formula  symmetry  system  observed  method  remark  result
Au2HgSiSSe3  Cm  -  -  HSE06  -  E_form -0.25 eV per atom
C4H5NO4Se  No. 2  with the lattice vectors of C4H5NO4S  -  rVV10  doubtful  hole effective mass m_h* harmonically averaged over directions 3.547 m_0
Y3CuSe6  P-1  +3% uniaxial strain along [001], other dimensions held  -  PBEsol  -  density of electronic states g(E) within roughly 0.2 eV on either side of the Fermi level 0.243 states/eV per atom; energy difference ΔE with respect to the unstrained lattice 5.624 meV/atom; longitudinal stress in uniaxial tension (+) or compression (−) 2.369 GPa
Sr2AgSb  No. 225  -  -  PBEsol  -  G_Hill 25.09 GPa; Young's modulus E in the Hill approximation 61.82 GPa; C11 76.28 GPa; C12 19.46 GPa; C44 23.10 GPa; Poisson's ratio from the Hill-averaged bulk and shear moduli 0.232
FeNiSe  No. 164  -  -  rev-vdW-DF2  -  total magnetic moment per atom 0.90 μB/atom
C14H10Ga2Cl4O4  No. 2  -  -  r²SCAN+D3(BJ)  doubtful: two programs disagree under rVV10  c-axis length 8.442 Å
Au7Pt2  No. 162  -  -  r2SCAN  -  E_form 0.02 eV per atom
Fe6GeO8  No. 225  at p = 6 GPa  -  LAK  -  density of electronic states g(E) within roughly 0.4 eV on either side of the Fermi level 0.618 states/eV per atom; near-E_F spin polarization -28.51 %; maximum local spin moment 2.788 Bohr magnetons
CSe2  Pa-3  at 1 GPa  -  MS-PBEl  -  calculated smallest direct gap 2.491 eV
Cu2ZnSnS4  Fmm2  -  Cu2ZnSnS4 (I-4): volume = 20.02 Å³/atom (293 K, diffraction)  PBEsol  -  mean atomic volume 19.4 Å3/atom
Nb6Cr5Ni  Immm  -1.2% uniaxial strain along [001]  -  PBEsol  -  density of electronic states g(E) within roughly 0.4 eV on either side of the Fermi level 0.942 states/eV per atom; energy difference ΔE with respect to the unstrained lattice 0.870 meV/atom; longitudinal stress in uniaxial tension (+) or compression (−) -1.833 GPa
ScInAl2O6  No. 8  with the lattice vectors of InGaAl2O6  -  r²SCAN+D3(BJ)  -  calculated band gap E_g 3.65 eV
C4Cl4S3  P-1  at 3 GPa  -  HSE06+D3  -  electron effective mass m* 1.07 m_0
Sc3Ag3VS8  R-3m  -  -  r2SCAN  -  total magnetic moment per atom 0.07 μB/atom
Zr4InCdC2  P-6m2  -  -  LAK  -  density of electronic states g(E) within roughly 0.2 eV on either side of the Fermi level 0.454 states/eV per atom
V2WSi6  No. 21  +2% uniaxial strain parallel to [001]  -  PBEsol  -  density of electronic states g(E) within roughly 0.2 eV on either side of the Fermi level 0.522 states/eV per atom; energy difference ΔE with respect to the unstrained lattice 6.390 meV/atom; longitudinal stress in uniaxial tension (+) or compression (−) 7.624 GPa
2H-tantalum disulfide  No. 194  -  formation enthalpy = -354 kJ/mol, or -1.223 eV/atom (powder, Kubaschewski's thermochemical tables)  LDA  -  E_form -1.40 eV per atom
C18H4F4N4S4  P-1  at 2 GPa  -  revM06  -  calculated band gap E_g 3.15 eV
CrCu2Pd  No. 225  -  -  vdW-DF-C09  not the ground state  density of electronic states g(E) within roughly 0.2 eV on either side of the Fermi level 0.943 states/eV per atom; mean carrier speed at the Fermi energy 2.739 10⁵ m/s; near-E_F spin polarization 51.29 %; maximum local spin moment 3.499 Bohr magnetons
LuVNO  No. 123  -  -  LDA (VWN)  -  total magnetic moment per atom 0.00 μB/atom
Cd2CuC10N4O8H14Cl4  P-1  -  -  HSE06  -  unit-cell edge length a 6.745 Å; cell length b 8.268 Å; c-axis length 10.57 Å; density ρ 2.208 g/cm3; nearest-neighbor distance averaged over all atoms 1.314 Å
Hf2Mn3Fe  No. 166  -  -  MACE-MPA-0 (machine-learned potential)  -  mean atomic volume 14.2 Å3/atom
Zr2Ti2BiSb  No. 107  -  -  r2SCAN  -  density of electronic states g(E) within roughly 0.2 eV on either side of the Fermi level 0.622 states/eV per atom; G_Hill 38.40 GPa; Young's modulus E in the Hill approximation 103.8 GPa; C11 156.8 GPa; C12 95.31 GPa; C13 89.00 GPa
Co2Pt  Cmcm  -  -  PBEsol+DMFT  -  maximum long-time d-shell magnetic moment in the paramagnetic phase 0.968 Bohr magnetons; instantaneous d-shell moment (maximum over sites) 1.689 Bohr magnetons; m*/m_band 2.269